optB86b-vdW gives trigonal SnGe2As3 [No. 164] a density of 6.42 g/cm³, an energy above competing phases of 84 meV/atom and a states at Fermi level of 0.33 per eV per atom.
RPBE gives a (0001)-oriented rhombohedral Sb3Te4 surface [No. 166] an adsorption energy of CO by RPBE of -0.01 eV.
HSE06+D3 predicts that Mg2TeSe [R3m] has a calculated band gap of 2.75 eV.
r²SCAN predicts that orthorhombic CdUO4 [No. 65] has an energy of a vacancy of O in a face of 3.77 eV.
r2SCAN, against HSE06's band edges predicts that interstitial silver (Ag_i) in cubic ZrW2O8 [No. 198] has a defect's donor level, below the conduction-band bottom of 0.70 eV, a defect's deepest level, from the nearer band edge of 0.98 eV and a defect's acceptor level, above the valence-band top of 4.48 eV.
r²SCAN gives hexagonal Sm3WO6(BO3) [No. 173] a formation energy of -3.31 eV per atom.
r2SCAN+rVV10 predicts that monoclinic LaC2IO6 [No. 15] has a bulk modulus of 47 GPa.
r²SCAN predicts that the (11-21) surface of ScMoGe [P-62m] (remark: on the second side of (11−21), with the saddle 0.42 eV below the gas) has a barrier to splitting gaseous H2 in r2SCAN of 0 eV.
r2SCAN+U gives triclinic Ca8La8Mn7Fe8NbO48 [No. 1] a density of 5.65 g/cm³ and an energy above competing phases of 9 meV/atom.
r²SCAN gives cubic ZnO2 [No. 205] a calculated band gap of 2.88 eV. When ZnO2 (Pa-3) is measured, the band gap is 4.5 eV (nanostructure, optical measurement).
RPA, on RPBE's structures predicts that a (1 0 0)-oriented tetragonal YNiRh2B surface [No. 123] has an adsorption energy of H in the RPA of -0.62 eV, an adsorption energy of CO in the RPA of -1.90 eV and an adsorption energy of H less that of CO in the RPA of 1.28 eV.
r²SCAN predicts that triclinic LiPrW2O8 [No. 2] has a shear modulus of 41 GPa and a Young's modulus of 105 GPa.
r²SCAN gives orthorhombic Mn2ZnN [No. 63] a largest atomic moment of 3.05 μB, a magnetisation of 0.00 T, a size of the spin polarisation at Fermi level of 0.00 % and a lead of parallel spins over the best other order of -248 meV per magnetic atom.
HSE06, as a correction to r2SCAN+rVV10 gives a (1 0 0)-oriented monoclinic Bi(TeO3)I surface [No. 14] an ionisation energy by HSE06 of 6.77 eV and an electron affinity by HSE06 at the most stable face of 3.40 eV.
r²SCAN gives Cu2Al3 [P-3m1] a mean energy of a set of vacancies of 0.36 eV.
r²SCAN predicts that a (0 0 1)-oriented tetragonal Ag2HgSiS4 surface [No. 121] (remark: may be polar) has a surface energy of 1.06 J/m².